First-principles data

## tetragonal Hf$_{2}$TiSiO$_{8}$ (space group I$\bar{4}$m2, #119)
PBEsol results
remark: doubtful
smallest first-neighbour distance of hafnium: 2.062 Å

## orthorhombic GaLuO$_{3}$ (gallium lutetium oxide) (space group Imm2, #44)
r²SCAN+D3(BJ) results
calculated lowest direct band-gap energy E$_{dir}$: 3.998 eV

## trigonal CrMoC (chromium molybdenum carbide) (space group P3m1, #156), on the lattice of HfMoC
PBEsol results
DOS within ~0.2 eV of E$_{F}$: 0.948 states/eV per atom
average electron speed at the Fermi level: 2.466 10⁵ m/s
electron spin polarization in an energy window around E$_{F}$: 55.11 %
maximum local spin moment: 1.426 μ_B

## orthorhombic intermetallic NbTi$_{2}$Al$_{6}$ (space group C222, #21)
PBEsol results
average volume per atom: 17 A^3/atom

## orthorhombic MnTe (manganese(II) telluride) (space group Cmcm, #63), -3% uniaxial strain along [010]
PBEsol results
DOS within ~0.4 eV of E$_{F}$: 0.724 states/eV per atom
maximum local spin moment: 3.447 μ_B
strain energy: 4.160 meV per atom
uniaxial stress σ (positive in tension): -1.903 GPa
lab value: unstrained MnTe (NiAs type, P63/mmc): ordered moment 5 μB (for Mn)

## cubic NbO$_{2}$ (niobium dioxide) (space group Pa$\bar{3}$, #205)
SevenNet-l3i5 (machine-learned potential) results
average volume per atom: 11 A^3/atom
lab value: NbO2 (I41/a): volume 11.59 Å³/atom (diffraction)

## TiO2 (space group Fm-3m), on the lattice of ZrO2
BLYP results
CBM effective mass: 1.08 m_e
lab value: unstrained TiO2 (anatase, I41/amd): electron mass 1 m_e (smallest effective mass, slightly oxygen-deficient)

## orthorhombic Pb$_{4}$S$_{3}$Se (space group Pmmm, #47), -2.4% biaxial strain in the (001) plane
PBEsol results
average volume per atom: 26 A^3/atom

## orthorhombic Pb$_{2}$HfTiO$_{6}$ (lead hafnium titanium oxide) (space group Pmm2, #25)
MACE-MPA-0 (machine-learned potential) results
lowest optical phonon frequency at Γ (imaginary shown as negative): -48.20 cm-1

## B1 niobium monocarbide
LAK results
average volume per atom: 11 A^3/atom
lab value: volume 11.16 Å³/atom (diffraction)

## monoclinic Hg$_{3}$S$_{2}$Se (space group C2, #5)
PBE+D3 results
average volume per atom: 25 A^3/atom

## tetragonal intermetallic GdPb$_{2}$Sn$_{3}$ (space group P$\bar{4}$2$_{1}$m, #113)
PBE+U results
formation enthalpy: 0.2 eV/atom

## NbSe$_{2}$ (niobium diselenide), ultrathin sheet, +1% biaxial strain in its plane
GFN1-xTB (tight binding) results
DOS within ~0.2 eV of E$_{F}$: 1.595 states/eV per atom
strain energy: 1.304 meV per atom
mean in-plane 2D stress (positive = tensile): 0.567 N/m

## monoclinic Fe$_{3}$CoB$_{4}$ (iron cobalt boride) (space group Pm, #6), +2% uniaxial strain along [001]
LDA results
DOS within ~0.2 eV of E$_{F}$: 0.674 states/eV per atom
electron spin polarization in an energy window around E$_{F}$: -68.26 %
maximum local spin moment: 1.318 μ_B

## cubic KBaZrNbO$_{6}$ (space group F$\bar{4}$3m, #216)
LDA results
calculated lowest direct band-gap energy E$_{dir}$: 2.271 eV

## trigonal Sn$_{3}$Si$_{3}$C$_{4}$Ge$_{2}$ (space group P3m1, #156), -0.5% uniaxial strain along [1-100]
rev-vdW-DF2 results
a-axis length: 3.343 Å
lattice parameter c: 20.74 Å
crystallographic density D$_{x}$: 5.224 g/cc
mean nearest-neighbour distance: 2.083 Å
smallest first-neighbour distance of carbon: 1.793 Å
maximum first-shell bond length around carbon: 2.096 Å

## tetragonal GeScSbSe$_{4}$ (space group I$\bar{4}$m2, #119), +2.4% uniaxial strain along [001], other dimensions held
LDA results
calculated energy gap: 0.0 eV

## InGa3As2Sb2 (space group Cmm2), +1% biaxial strain in the (001) plane
PBE results
lowest optical phonon frequency at Γ (imaginary shown as negative): 50.75 cm-1

## Ag3LiS2 (space group Ibam), -0.75% uniaxial strain along [100]
PBEsol results
calculated energy gap: 1.4 eV

## monoclinic Ni$_{4}$Cd$_{3}$Ge$_{3}$ (nickel cadmium germanide) (space group P2/m, #10)
PET-OMat-S (machine-learned potential) results
bulk modulus B: 100 GPa

## tetragonal hafnia
PBEsol results
bulk modulus B: 207 GPa
lab value: HfO2 (PbCl2 type, Pnma): bulk modulus 340 GPa

## orthorhombic Ge$_{3}$Si$_{3}$N$_{8}$ (space group Imm2, #44), -2% biaxial strain in the (001) plane
PET-OMAD-S (machine-learned potential) results
average volume per atom: 9 A^3/atom

## SnSiS4 (space group C2)
RPBE results
remark: doubtful: it includes the strain energy of another functional's geometry
formation enthalpy: -0.3 eV/atom

## orthorhombic chromium monoboride, +1% uniaxial strain along [010]
r2SCAN results
average volume per atom: 8 A^3/atom
lab value: unstrained CrB (Cmcm): volume 8.55 Å³/atom (diffraction)

## CaAl2HfO6 (space group R32)
PBE0@PBE results
calculated lowest direct band-gap energy E$_{dir}$: 6.348 eV

## orthorhombic GeSiO$_{4}$ (space group C222$_{1}$, #20)
PET-OMAD-S (machine-learned potential) results
average volume per atom: 15 A^3/atom

## InGaAl2N4 (space group Pm)
r2SCAN results
average volume per atom: 12 A^3/atom

## hexagonal InGaTe$_{2}$ (indium gallium telluride) (space group P6$_{3}$mc, #186)
PBE+D3(BJ) results
remark: without LO-TO splitting
maximum zone-center phonon frequency (no LO-TO splitting): 244 cm-1

## β-manganese dioxide
PET-OMat-S (machine-learned potential) results
average volume per atom: 10 A^3/atom
lab value: volume 9.24 Å³/atom (diffraction)

## Si2GeSn (space group P3m1), -4.5% biaxial strain in the (0001) plane
r2SCAN results
a-axis length: 3.849 Å
lattice parameter c: 14.02 Å
crystallographic density D$_{x}$: 4.570 g/cc
mean nearest-neighbour distance: 2.418 Å
smallest first-neighbour distance of tin: 2.575 Å
maximum first-shell bond length around tin: 2.735 Å

## monoclinic B$_{2}$NAs (space group C2/m, #12)
rev-vdW-DF2 results
formation enthalpy: -0.1 eV/atom

## trigonal Ga$_{3}$N$_{2}$As (space group P3m1, #156)
r2SCAN results
crystallographic density D$_{x}$: 5.850 g/cc
mean nearest-neighbour distance: 2.030 Å
a-axis length: 3.439 Å
lattice parameter c: 8.652 Å
N-site bond length averaged over the 4 nearest neighbours: 2.036 Å